compound, symmetry, theory, remark, magnetic moment [Bohr magnetons per atom], expt.
hcp Tm, P63/mmc, BEEF-vdW, 4f moments left out, 0.00, saturation moment per atom = 7.1 μB (hcp)
tetragonal Mn2BaSb2, "I4/mmm, No. 139", AM05, in its own antiferromagnetic order, 0.00, -
cubic Fe2Ca3Si3O12, "Ia-3d, No. 230", revPBE, in its own antiferromagnetic order, 0.00, -
hexagonal Al3Ni2Ce, "P6/mmm, No. 191", HSE06+D3, in its own antiferromagnetic order, 0.00, -
cubic SnTiNi2, "Fm-3m, No. 225", LAK, -, 0.00, -
tetragonal SnVRh2, "I4/mmm, No. 139", rVV10, -, 0.31, -
inverse spinel TiFe2O4, "Imma, No. 74", AM05, -, 0.04, "TiFe2O4 (spinel, Fd-3m): saturation moment per atom = 0.0514 μB"
tetragonal Fe2SrAs2, "I4/mmm, No. 139", BLYP, in its own antiferromagnetic order, 0.00, -
Cu12Sb4S13 tetrahedrite, -, rVV10, -, 0.00, -
hexagonal Pd2Si, "P-62m, No. 189", r2SCAN-L, -, 0.00, -
orthorhombic CrOCl, "Pmmn, No. 59", r2SCAN+D3, -, 1.00, -
Fe3P, I-4, DFT (r2SCAN), -, 1.74, saturation moment per atom = 1.35 μB
calcite-type FeCO3, -, r2SCAN0, in its own antiferromagnetic order, 0.00, -
orthorhombic FeNdO3, "Pnma, No. 62", LAK, in its own antiferromagnetic order; 4f moments left out, 0.00, -
γ′-Fe4N, Pm-3m, DFT-PBEsol, in its own antiferromagnetic order, 0.00, "saturation moment per atom = 1.77 μB (γ′, antiperovskite, 0 K)"
B20 FeGe, -, revPBE, -, 0.54, net moment = 0.5 μB/atom (on a bulk sample)